Within r2SCAN, monoclinic Ta₂Se₅ (space group #12) is found to have a Se-site bond length averaged over the 2 nearest neighbours of 2.480 angstrom.

tetragonal AlBN₂ (space group #115) (under 7.5 GPa) was studied in DD-RSH-CAM, where its calculated lowest direct band-gap energy E_dir equals 5.286 eV.

Within PBEsol, cubic Mo₄ZrHf (space group #216) is found to have a frequency of the lowest Γ-point optical mode (negative values denote imaginary frequencies) of 139.1 cm^-1.

tetragonal digallium pentatelluride (space group #87) (under uniaxial strain of +2.4% in the [001] direction) was studied in r2SCAN, where its εs equals 21.8.

trigonal ZnRbNaS₂ (space group #156) was studied in PET-OMat-S (machine-learned potential) (remark: doubtful: the cell is unstable against strain in DFT), where its single-crystal elastic constant C11 equals 38.92 GPa, its single-crystal elastic constant C12 equals 30.91 GPa, its single-crystal elastic constant C13 equals 13.86 GPa, its single-crystal elastic constant C33 equals 62.33 GPa and its single-crystal elastic constant C44 equals -16.24 GPa.

rhombohedral SrRaSTe (space group #160) was studied in r2SCAN, where its cell parameter a equals 4.686 angstrom, its c equals 23.26 angstrom, its crystal density equals 5.329 g/cm3, its mean distance to the closest neighbouring atom equals 3.238 angstrom, its minimum distance from Sr to its nearest neighbors equals 3.162 angstrom and its maximum first-shell Sr–neighbour separation r_max equals 3.325 angstrom.

tetragonal CdMgSi₂As₄ (space group #82) (uniaxial ε_[110] = +2.4%, ε⊥ = 0) was studied in PBEsol, where its strain energy equals 4.486 meV/atom and its uniaxial stress (tension positive) equals 2.505 GPa.

Within TM, hexagonal OsHfP (space group #189) (cell parameters taken from TiOsP) is found to have a calculated band gap Eg of 0.00 eV. As measured, unstrained OsHfP (P-62m) has a band gap of 0 eV (a metal, no gap).

monoclinic TaLaBa₂O₆ (space group #12) was studied in evGW0@r²SCAN, where its calculated lowest direct band-gap energy E_dir equals 5.515 eV.

Within AK13, rhombohedral silver hexafluoroantimonate (space group #148) is found to have an ε∞ (isotropic average) of 2.101 and a mean long-wavelength refractive index of 1.450.

In4GaPAs4 (space group Imm2) (-0.8% uniaxial strain along [010]) was studied in r²SCAN+SOC, where its strain energy equals 0.476 meV/atom and its uniaxial stress (tension positive) equals -0.713 GPa.

CaRhNiSn2 (space group I-4m2) was studied in r2SCAN, where its cell volume per atom equals 21.0 Å³ per atom.

Within HSE06, tetragonal W₅GeSi₄ (space group #123) (remark: doubtful) is found to have a density of states N(E) averaged over approximately EF ± 0.2 eV of 0.730 states/eV per atom.

Within PET-OMat-S (machine-learned potential), tetragonal Fe₂BaSb₂ (space group #139) (remark: not the ground state) is found to have an incompressibility of 57 GPa.

rhombohedral GaIn₃P₃Sb (space group #160) (cell parameters taken from In₃GaAs₃Sb) was studied in r2SCAN, where its frequency of the lowest Γ-point optical mode (negative values denote imaginary frequencies) equals 42.24 cm^-1.

ThSiSe (space group I4/mmm) (+1.5% shear strain between [110] and [001]) was studied in HSE06, where its calculated band gap Eg equals 0.00 eV.

Within r2SCAN, cubic distrontium germanide (space group #225) is found to have a cell parameter a of 7.649 angstrom, a crystal density of 3.679 g/cm3, a mean distance to the closest neighbouring atom of 3.312 angstrom and an average distance from Sr to its 4 nearest neighbors of 3.312 angstrom.

rhombohedral Hf₃Si₄C₇ (space group #160) (cell parameters taken from Ti₃Si₄C₇) was studied in vdW-DF3-opt2, where its calculated lowest direct band-gap energy E_dir equals 0.848 eV.

cubic SnNiSb (space group #216) was studied in PET-OMat-S (machine-learned potential), where its VRH shear modulus G equals 16.31 GPa, its aggregate Young's modulus Y (VRH) equals 45.77 GPa, its single-crystal elastic constant C11 equals 130.1 GPa, its single-crystal elastic constant C12 equals 52.72 GPa, its single-crystal elastic constant C44 equals 8.34 GPa and its Poisson's ratio from the Hill-averaged bulk and shear moduli equals 0.403.

Within MACE-MPA-0 (machine-learned potential), cubic CoRhMnSi (space group #216) is found to have an incompressibility of 206 GPa.

tetragonal Cu₃Au₅ (space group #123) was studied in HSE06 (remark: doubtful: it includes the strain energy of another functional's geometry), where its formation energy from the elements equals -0.07 eV/atom.

SC16 gallium arsenide was studied in BEEF-vdW (remark: without LO-TO splitting), where its maximum zone-center phonon frequency (no LO-TO splitting) equals 237 cm^-1. When GaAs (F-43m) is measured, the highest zone-centre phonon is 267.5 cm⁻¹ (zone-centre TO phonon).

Within LDA, cubic ZnMg₃O₄ (space group #221) (+1% (001) biaxial strain) is found to have a cell volume per atom of 9.3 Å³ per atom.

rhombohedral PtCdF₆ (space group #148) was studied in LDA, where its formation energy from the elements equals -2.03 eV/atom.

Within SevenNet-l3i5 (machine-learned potential), rhombohedral Ru₃MoSi₄ (space group #146) is found to have a single-crystal elastic constant C44 of 52.76 GPa, a Poisson's ratio from the Hill-averaged bulk and shear moduli of 0.324, a polycrystalline longitudinal sound velocity of 5.453 km s⁻¹, a polycrystalline transverse sound velocity of 2.784 km s⁻¹ and a Debye temperature from elastic constants of 388.9 K.

Within DD-r²SCANH, monoclinic Rb₃CsTe₄ (space group #6) is found to have a calculated band gap Eg of 2.22 eV.

tetragonal WLu₂O₆ (space group #121) was studied in r²SCAN+rVV10, where its formation energy from the elements equals -3.22 eV/atom.

orthorhombic Mo₅Ta (space group #65) (-1% (001) biaxial strain) was studied in r2SCAN (remark: without LO-TO splitting), where its maximum zone-center phonon frequency (no LO-TO splitting) equals 281 cm^-1.

CsRb2At3 (space group P-3m1) (+1% biaxial strain in the (0001) plane) was studied in LDA (VWN), where its calculated band gap Eg equals 2.73 eV.

ZrTiRu (space group I4mm) was studied in r²SCAN+SOC, where its cell volume per atom equals 17.1 Å³ per atom.

orthorhombic Ga₄AsSb₃ (space group #25) was studied in OFR2, where its cell volume per atom equals 26.6 Å³ per atom.

rock-salt KCl (space group Fm-3m) was studied in GLLB-SC, where its hole effective mass mh* harmonically averaged over directions equals 2.000 m_e.